Simulation summary

At the PBE level, trigonal antimony(III) oxide [No. 164] shows a mean atomic volume of 14.4 Å^3/atom. Measurements on Sb2O3 (Fd-3m) find a volume of 17.17 Å³/atom (diffraction). According to PBEsol, VRh2Sn [I4/mmm] (-0.5% biaxial strain in the (001) plane) has a calculated band-gap energy of 0.00 eV. According to PET-OMat-S (machine-learned potential), cubic BaSrZrNbO6 [No. 216] (biaxially strained by -0.8% in the (110) plane) has an energy relative to the unstrained structure of 1.675 meV atom⁻¹ and an average in-plane normal stress (+ tensile, − compressive) of -2.299 GPa. According to PET-OMat-S (machine-learned potential), trigonal CoPtPd [No. 156] has a G_H of 78.79 GPa, a polycrystalline Young's modulus (Hill) of 207.2 GPa, an elastic constant C11 of 324.8 GPa, an elastic constant C12 of 139.1 GPa, an elastic constant C13 of 109.5 GPa and an elastic constant C33 of 317.8 GPa. At the PET-OMAD-S (machine-learned potential) level, In8AsPSb6 [Imm2] (+0.75% uniaxial strain along [100]) shows an energy relative to the unstrained structure of 0.327 meV atom⁻¹ and a uniaxial stress σ (positive in tension) of 0.423 GPa. At the PBE level, hexagonal Zr2Ni3Ga [No. 194] shows a lattice parameter along the a axis of 5.063 Å and a length of lattice vector c of 7.937 Å. At the vdW-DF-cx level, rhombohedral PbHgS2 [No. 160] shows a mean atomic volume of 30.5 Å^3/atom. According to PBE, tetragonal aluminium tantalate [No. 88] has a relative total energy (P2/c phase taken as zero) of 53.58 meV atom⁻¹. According to PBEsol, α-quartz silicon dioxide has a formation energy from the elements of -2.88 eV atom⁻¹. When SiO2 (P3221) is measured, the formation enthalpy is -910.94 kJ/mol (alpha quartz). At the PBEsol level, hexagonal Sr6GaN5 [No. 193] shows a lattice parameter along the a axis of 6.630 Å, a length of lattice vector c of 12.90 Å, a crystallographic density D_x of 4.500 g/cm³ and an average nearest-neighbor distance of 2.345 Å. Experiment gives it a = 6.667, c = 13 Å (173 K, diffraction). At the r2SCAN level, tetragonal SrPbHf2O6 [No. 123] (constrained to the SrPbTi2O6 lattice) (remark: doubtful) shows a CBM effective mass of 0.80 m₀. At the LAK level, zincblende cadmium(II) oxide shows a mean atomic volume of 17.2 Å^3/atom. When CdO (Fm-3m) is measured, the volume is 12.94 Å³/atom (diffraction).